First-principles data

Compound & Space group & System & Functional & Remark & Result & measured \\
\hline
Pb3Ge5 & Amm2 & +2.25% (010) biaxial strain, out-of-plane dimension fixed & hybrid DFT (HSE06) & - & computed E_g 0.0 eV & - \\
Ti6Si2P & P-62m & - & DFT (PBEsol) & - & stiffness matrix element C33 224.2 GPa; stiffness matrix element C44 106.5 GPa; Poisson's ratio (Voigt–Reuss–Hill average) 0.253; longitudinal wave speed c_L in a polycrystal 7.812 km/s; S-wave velocity of the polycrystalline material 4.492 km/s; Debye characteristic temperature from elastic data 602.9 K & - \\
Ca5Se4Te & I4/m & -3% (001) biaxial strain, out-of-plane dimension fixed & DFT (PBEsol) & - & total energy per atom referenced to zero strain 21.62 meV atom⁻¹; average in-plane normal stress (+ tensile, − compressive) -4.755 GPa & - \\
Y3Co2Ga & P4/mmm & biaxially strained by -2.25% in the (001) plane & HLE17 & - & near-Fermi-level density of states (DOS, window half-width ≈ 0.2 eV) 0.503 states/eV per atom; spin polarization near the Fermi level -8.22 %; maximum atom-resolved spin moment 1.465 Bohr magnetons & - \\
GaAl2N3 & P4/nmm & - & PET-OMat-S+D3(BJ) (machine-learned potential) & - & average volume per atom 9 A^3/atom & - \\
Ca2HfS4 & I4/mmm & - & hybrid DFT (HSE06) & - & lowest photon energy hν with α ≥ 10 μm⁻¹ 2.874 eV; reflectance at 589 nm 21.71 %; index of refraction at 589 nm 2.744; extinction coefficient at 589 nm 0.015; index of refraction at 193 nm 2.080; extinction coefficient at 193 nm 1.464 & - \\
CaLiBi & I4/mmm & - & PET-OMAD-S (machine-learned potential) & - & stiffness matrix element C44 12.87 GPa; Poisson's ratio (Voigt–Reuss–Hill average) 0.258; longitudinal wave speed c_L in a polycrystal 3.232 km/s; S-wave velocity of the polycrystalline material 1.847 km/s; Debye characteristic temperature from elastic data 204.2 K & - \\
CdPb3Se2STe & Cm & - & LAK & doubtful: it includes the strain energy of another functional's geometry & formation energy per atom -0.6 eV/atom & - \\
MgInAlSe4 & I-4 & biaxially strained by +1% in the (110) plane & DFT (r2SCAN) & - & lowest optical-branch frequency at the BZ center (negative for an imaginary mode) 69.97 cm⁻¹; orientationally averaged electronic relative permittivity ε_r,∞ 5.293; isotropically averaged refractive index n(λ → ∞) 2.301 & - \\
HfNiPtPd & Pmmm & - & DFT (PBEsol) & - & Poisson's ratio (Voigt–Reuss–Hill average) 0.294; longitudinal wave speed c_L in a polycrystal 4.860 km/s; S-wave velocity of the polycrystalline material 2.625 km/s; Debye characteristic temperature from elastic data 356.3 K & - \\
cinnabar (HgS) & P3221 & +0.8% biaxial strain in the (11-20) plane & DFT (LDA) & - & average volume per atom 22 A^3/atom & unstrained HgS (P3221): volume 23.55 Å³/atom (diffraction) \\
W3Fe5 & P4/mmm & at 3 GPa & PBEsol+DMFT & - & computed E_g 0.0 eV & - \\
Zn2HfSnO6 & R3 & - & DFT (r2SCAN) & - & static dielectric constant κ 17 & - \\
Ta4Au & I4/m & -1% biaxial strain in the (110) plane & HISS & - & near-Fermi-level density of states (DOS, window half-width ≈ 0.2 eV) 0.645 states/eV per atom; total energy per atom referenced to zero strain 2.824 meV atom⁻¹; average in-plane normal stress (+ tensile, − compressive) -2.680 GPa & - \\
Zr5Mo & C2/m & biaxially strained by -1.2% in the (001) plane & DFT (r2SCAN) & - & lowest optical-branch frequency at the BZ center (negative for an imaginary mode) -29.28 cm⁻¹ & - \\
TiMoSiC3 & P3m1 & - & DFT (PBEsol) & - & lowest optical-branch frequency at the BZ center (negative for an imaginary mode) 69.32 cm⁻¹ & - \\
HfZrS4 & P2/m & - & rVV10 & - & formation energy per atom -1.7 eV/atom & - \\
Cd3Zn2Se2Te3 & Imm2 & biaxially strained by -2% in the (010) plane & DFT (PBEsol) & - & lowest optical-branch frequency at the BZ center (negative for an imaginary mode) 24.02 cm⁻¹ & - \\
BiPTe2I2 & Pm & - & PET-OMat-S+D3(BJ) (machine-learned potential) & - & G_Hill 8.83 GPa; E_VRH 22.96 GPa; Poisson's ratio (Voigt–Reuss–Hill average) 0.300 & - \\
MgHf2N & C2/m & - & HISS & - & average volume per atom 17 A^3/atom & - \\
Sc2B & P-3m1 & - & HSE06+D3(BJ) & - & computed E_g 0.0 eV & - \\
ZnHgSn2O6 & R3 & - & mTASK & - & direction-averaged hole mass m_h (harmonic mean) 1.512 m₀ & - \\
IrCuAl6 & P4/mmm & - & PET-MAD-S 1.6 (machine-learned potential) & - & formation energy per atom -0.3 eV/atom & - \\
ScZrNi4Ga2 & P-6m2 & - & hybrid DFT (HSE06) & - & formation energy per atom -0.6 eV/atom & - \\
Li7TaO6 & R3 & - & DFT (PBEsol) & - & static dielectric constant κ 13 & - \\
Tl2ZrCl4I2 & C2/m & - & hybrid DFT (HSE06) & - & computed E_g 3.3 eV & - \\
NiZrF6 & R-3 & - & SevenNet-0 (machine-learned potential) & - & stiffness matrix element C11 21.93 GPa; stiffness matrix element C12 -22.97 GPa; stiffness matrix element C13 2.29 GPa; stiffness matrix element C33 43.55 GPa; stiffness matrix element C44 22.99 GPa & - \\
BeAg2SnTe4 & I-42m & - & DFT (PBEsol) & doubtful: two programs disagree under PBEsol & c-axis lattice thermal conductivity at 300 K 2.349 W/(m·K) & - \\
KNaCu2Se2 & P-3m1 & -3% (0001) biaxial strain, out-of-plane dimension fixed & DFT (r2SCAN) & - & total energy per atom referenced to zero strain 22.42 meV atom⁻¹; average in-plane normal stress (+ tensile, − compressive) -5.930 GPa & - \\
InCuSe2 & R-3m & lattice fixed to that of YCuSe2 & hybrid DFT (HSE06) & - & computed lowest direct band-gap energy E_dir 0.978 eV & unstrained InCuSe2 (chalcopyrite, I-42d): band gap 1.02 eV (300 K) \\
Zr4Fe2Pd2Bi3Sb & C2 & - & r2SCAN-L & - & electron effective mass m* 0.92 m₀ & - \\
V3Ge2Sn & P3m1 & - & DFT (PBEsol) & doubtful & near-Fermi-level density of states (DOS, window half-width ≈ 0.4 eV) 0.909 states/eV per atom; spin polarization near the Fermi level 18.04 %; maximum atom-resolved spin moment 2.555 Bohr magnetons & - \\